Calculated properties

Formula	Space group	Case	Method	Remark	Result	observed
cubic Hf<sub>3</sub>Te	No. 221	-	r2SCAN	-	root-mean-square Fermi velocity 4.64 10⁵ m/s; plasma frequency along a 4.66 eV; plasma frequency along b 4.66 eV; plasma frequency along c 4.66 eV	-
hexagonal Tc<sub>2</sub>N	No. 194	(0001) surface plane	r2SCAN	-	surface energy 1.6 J/m²	-
orthorhombic Y<sub>2</sub>Pt<sub>8</sub>B	No. 38	(1 3 1) surface plane	r2SCAN	-	surface energy 1.6 J/m²	-
rhombohedral ordered CdTe<sub>0.25</sub>Se<sub>0.75</sub>	No. 160	-	r²SCAN+rVV10	-	density 5.66 g/cm³; energy above competing phases 14 meV/atom; cohesive energy 2.65 eV/atom	-
SrRhBi2	Cmcm	-	r²SCAN+rVV10	-	volume 26 Å³ per atom	-
monoclinic Ca<sub>2</sub>Ti<sub>3</sub>O<sub>8</sub>	No. 12	-	r²SCAN+U	-	density 3.64 g/cm³; energy above competing phases 6 meV/atom	-
defect chalcopyrite CdGa<sub>2</sub>Te<sub>4</sub>	-	(1 0 1) surface plane	r²SCAN+rVV10	-	surface energy 0.5 J/m²	-
half-Heusler TiPtSn	-	start: r²SCAN	GW (G0W0@r²SCAN)	-	computed band gap 1.0 eV	-
monoclinic Ca<sub>3</sub>Mo<sub>2</sub>O<sub>7</sub>	No. 9	temperature: 300, mass of: Ca, mass: 87.6	Boltzmann equation in r²SCAN+U, with Ca's mass set to 87.6	without scattering by spins	mean lattice thermal conductivity at 300 K by the Boltzmann equation in r2SCAN+U, with one element's mass changed 4.34 W/(m K); lattice thermal conductivity in its best direction at 300 K by the Boltzmann equation in r2SCAN+U, with one element's mass changed 4.73 W/(m K); lattice thermal conductivity in its worst direction at 300 K by the Boltzmann equation in r2SCAN+U, with one element's mass changed 4.04 W/(m K); ratio of the best direction's lattice thermal conductivity to the worst's at 300 K by the Boltzmann equation in r2SCAN+U, with one element's mass changed 1.17; mean lattice thermal conductivity with one isotope of each element at 300 K by the Boltzmann equation in r2SCAN+U, with one element's mass changed 4.38 W/(m K); lattice thermal conductivity along a at 300 K by the Boltzmann equation in r2SCAN+U, with one element's mass changed 4.04 W/(m K)	-
monoclinic Nb<sub>3</sub>NiSi<sub>3</sub>	No. 12	-	r2SCAN	-	computed band gap 0.0 eV	-
tetragonal Cd<sub>5</sub>OS<sub>4</sub>	No. 82	-	r²SCAN+rVV10	-	shear modulus 16 GPa; Young's modulus 44 GPa	-
Pd2InSb	Pmn21	no spin	r2SCAN	-	density 9.57 g/cm³; cohesive energy 3.79 eV/atom; states at Fermi level 0.267 per eV per atom	-
SrZr4O9	P4/n	-	HSE06	-	computed band gap 5.2 eV	-
SrPd5	P6/mmm	-	r2SCAN	-	density 9.24 g/cm³; energy above competing phases -12 meV/atom; cohesive energy 4.10 eV/atom; states at Fermi level 0.87 per eV per atom	density 9.266 g/cm³ (Cu5Ca type)
hexagonal Ni<sub>2</sub>Mn<sub>3</sub>O<sub>8</sub>	No. 186	(10-12) surface plane	r²SCAN+U+rVV10	may be polar	surface energy 1.5 J/m²	-
orthorhombic Tl<sub>3</sub>AsSe<sub>4</sub>	No. 62	-	r2SCAN	-	density 6.69 g/cm³; energy above competing phases -13 meV/atom; cohesive energy 2.76 eV/atom	-
BiSbTe3	Pnma	-	HSE06+D3	-	computed least direct gap 0.84 eV; density 7.60 g/cm³; energy above competing phases 37 meV/atom	-
monoclinic BaGa<sub>2</sub>O(PO<sub>4</sub>)<sub>2</sub>	No. 5	-	r²SCAN+U	-	magnetic moment 0.0 μB per atom	-
γ-In<sub>2</sub>Se<sub>3</sub>	-	-	perturbation theory (r²SCAN)	-	electronic permittivity, as AMSET was given it 6.8	-
hexagonal Ti<sub>4</sub>AlBN<sub>2</sub>	No. 194	(10-12) surface plane	r2SCAN	-	work function 3.8 eV	-
cubic ordered Cd<sub>0.75</sub>Zn<sub>0.25</sub>Se	No. 215	-	AMSET without the carriers' screening of phonons (r²SCAN's bands fitted to HSE06's, with spin-orbit coupling)	-	share of polar phonons in the pure crystal's scattering of holes at 900 K 93 %; ratio of the best axis's peak power factor with holes at 900 K by AMSET to the worst axis's at that doping 1.0; peak power factor with holes at 900 K by AMSET along the best axis 14.2 μW/(cm K²); conductivity with 10¹⁹ holes per cm³ at 900 K by AMSET 10 S/cm; mobility with 10¹⁹ holes per cm³ at 900 K by AMSET 6 cm²/(V s)	-
tetragonal Ni<sub>3</sub>P	-	-	G0W0@r²SCAN	-	lifetime of electrons at 2 eV by G0W0 5.9 fs; inelastic mean free path of electrons at 2 eV by G0W0 1.6 nm; inelastic mean free path of electrons at 5 eV by G0W0 0.9 nm; lifetime of holes at 2 eV by G0W0 2.3 fs; inelastic mean free path of holes at 2 eV by G0W0 0.1 nm	-
cubic ordered In<sub>0.125</sub>Ga<sub>0.875</sub>As	No. 216	temperature: 600, bands: hse06, carriers: holes, doping: 19	strained cells' levels (r²SCAN, without spin-orbit coupling)	-	holes' deformation potential 2.1 eV	-
α-TeO2	P41212	-	HSE06	-	computed least direct gap 4.21 eV; computed band gap with spin-orbit coupling 4.06 eV; density 5.75 g/cm³; energy above competing phases 17 meV/atom	smallest direct gap 3.79 eV (alpha-TeO2 (paratellurite), powder, diffuse reflectance spectroscopy), optical gap 3.75 eV (α), density 5.9 g/cm³